First-principles data

Calculations on hexagonal Ti2PSb (space group P6_3/mmc) with DFT-HSE06 yield a volume of 17.6 Å³ per atom.

Calculations on tetragonal MgCo4In3 (space group P4/mmm) with DFT-r2SCAN yield a volume of 14.3 Å³ per atom.

With DFT (LDA), we obtain for tetragonal InScBi (space group P4/nmm) a volume of 25.2 Å³ per atom.

With DFT-r2SCAN, we obtain for tetragonal La3Ni2O6 (space group I4/mmm) (biaxially strained by -2.4% in the (001) plane) a volume of 13.3 Å³ per atom. Measurements on unstrained La3Ni2O6 (I4/mmm) find a volume of 13.83 Å³/atom (298 K, diffraction).

Calculations on orthorhombic Pb5Sn2Te7 (space group Immm) (ordered Immm structure with 29% unlike-atom pairs) with GFN1-xTB (tight binding) yield a volume of 28.7 Å³ per atom.

With DFT-r2SCAN, we obtain for BaSBr (space group C2/m) a volume of 33.9 Å³ per atom.

With DFT-PBEsol, we obtain for orthorhombic CoRhAs2 (space group Pmn2_1) a volume of 14.2 Å³ per atom.

Calculations on trigonal PbZn5Se2Te4 (space group P3m1) with DFT-HSE06 yield a volume of 29.2 Å³ per atom.

Calculations on HfTiRhAu3 (space group P4mm) with DFT-r2SCAN yield a volume of 17.0 Å³ per atom.

With MACE-MPA-0 (machine-learned potential), we obtain for tetragonal BaFeO2H (space group P4/mmm) a volume of 12.9 Å³ per atom.

Calculations on tetragonal PtCu2Al3 (space group P4/mmm) with DFT-r2SCAN yield a volume of 13.5 Å³ per atom.

Calculations on In7GaAs4Bi4 (space group Pm) (-0.5% uniaxial strain along [010]) with PET-OMAD-S (machine-learned potential) yield a volume of 32.0 Å³ per atom.

With DFT-r2SCAN, we obtain for tetragonal Mn8Sn (space group I4/mmm) a volume of 11.6 Å³ per atom.

Calculations on NiAs-type BeTe (space group P6_3/mmc) (external pressure of 5 GPa) with N12 yield a volume of 17.5 Å³ per atom.

With PET-OMat-S (machine-learned potential), we obtain for tetragonal Ru2PdSi2 (space group P4/mbm) a volume of 13.6 Å³ per atom.

With r2SCAN+D3(BJ), we obtain for triclinic C9H4Cl3IO (space group P-1) (external pressure of 1.5 GPa) a volume of 13.5 Å³ per atom. In experiments on C9H4Cl3IO (P-1) at ambient pressure, the volume is 15.76 Å³/atom (296 K, diffraction).

With DFT (LDA), we obtain for monoclinic Mg2ZnO3 (space group P2_1/m) a volume of 10.8 Å³ per atom.

With DFT-PBEsol, we obtain for Na2InFeO4 (space group P2/m) a volume of 11.5 Å³ per atom.

Calculations on tetragonal VPdN2 (space group I-42d) with DFT-PBEsol yield a volume of 11.6 Å³ per atom.

Calculations on cubic Sc3InO (space group Pm-3m) with DFT-PBEsol yield a volume of 17.0 Å³ per atom.

With DFT-PBEsol, we obtain for hexagonal CaPt5 (space group P6/mmm) a volume of 17.8 Å³ per atom.

With DFT-PBEsol, we obtain for tetragonal Ir3Pd5 (space group P4/mmm) a volume of 14.3 Å³ per atom.

Calculations on tetragonal Nb5Te4 (space group I4/m) (biaxially strained by +0.5% in the (001) plane) with PET-OMAD-S (machine-learned potential) yield a volume of 21.4 Å³ per atom. As measured, unstrained Nb5Te4 (I4/m) has a volume of 21.63 Å³/atom (diffraction).

Calculations on Hf2SnSSe5 (space group P3m1) (-1% biaxial strain in the (0001) plane) with rev-vdW-DF2 yield a volume of 24.6 Å³ per atom.

With SevenNet-0 (machine-learned potential), we obtain for tetragonal CuO (space group P4_2/mmc) a volume of 11.1 Å³ per atom. In experiments on CuO (C2/c), the volume is 10.13 Å³/atom (diffraction).

Calculations on trigonal TaNbN2 (space group P-3m1) with PET-OMat-S (machine-learned potential) yield a volume of 11.0 Å³ per atom.

With DFT-r2SCAN, we obtain for CuIrAl10 (space group Pmmm) a volume of 15.1 Å³ per atom.

Calculations on tetragonal MoAg4 (space group I4/mmm) with DFT-r2SCAN yield a volume of 16.7 Å³ per atom.

With DFT-r2SCAN, we obtain for monoclinic Cd2Hg3ZnS6 (space group Cm) (external pressure of 4 GPa) a volume of 23.4 Å³ per atom.

With PET-MAD-S 1.6 (machine-learned potential), we obtain for wurtzite-stannite Cu2CdGeS4 (space group Pmn2_1) (biaxially strained by -0.5% in the (010) plane) a volume of 19.7 Å³ per atom. Measurements on unstrained Cu2CdGeS4 (Pmn21) find a volume of 19.85 Å³/atom (diffraction).

With MACE-MPA-0 (machine-learned potential), we obtain for monoclinic Y4CuSeS2 (space group P2/m) a volume of 22.6 Å³ per atom.

Calculations on Ti3Ga3Al2 (space group Pmmm) with DFT-HSE06 yield a volume of 15.6 Å³ per atom.